SbOBr [P4/nmm] was studied in r2SCAN+rVV10, where its cell volume per atom equals 19.8 Å3/atom. monoclinic ZrMoSn₂S₈ [C2/m] was studied in PET-MAD-S 1.6 (machine-learned potential), where its cell volume per atom equals 23.3 Å3/atom. Within rev-vdW-DF2, rhombohedral Bi₃SbTe₆ [R3̄m] (R3̄m ordering, 17% unlike pairs) is found to have a cell volume per atom of 34.2 Å3/atom. tetragonal WSe₃ [P4/mbm] was studied in PBEsol, where its cell volume per atom equals 35.3 Å3/atom. Within HISS, monoclinic KLiMnO₂ [C2/m] (ferromagnetic configuration) is found to have a cell volume per atom of 13.5 Å3/atom. Within PET-OMat-S (machine-learned potential), orthorhombic Cs₂CdSi [Cmcm] is found to have a cell volume per atom of 42.3 Å3/atom. Within GAM, hexagonal Sr₂Au₂PAs [P6̄m2] (-1.2% uniaxial strain parallel to [112̄0]) is found to have a cell volume per atom of 25.2 Å3/atom. trigonal LaTiSbO₆ [P312] was studied in PBEsol, where its cell volume per atom equals 13.5 Å3/atom. Within PBEsol, monoclinic CaZrP₂O₈ [C2/m] is found to have a cell volume per atom of 13.2 Å3/atom. Within LDA, monoclinic Au₃AsSeS₂ [Cm] is found to have a cell volume per atom of 20.9 Å3/atom. Within PBEsol, rhombohedral Ge₄SnSTe₄ [R3̄m] is found to have a cell volume per atom of 25.2 Å3/atom. As2S3 [Pnma] was studied in r2SCAN+D3(BJ), where its cell volume per atom equals 21.8 Å3/atom. Experiment gives As2S3 (P21/c) a volume of 23.14 Å³/atom (diffraction).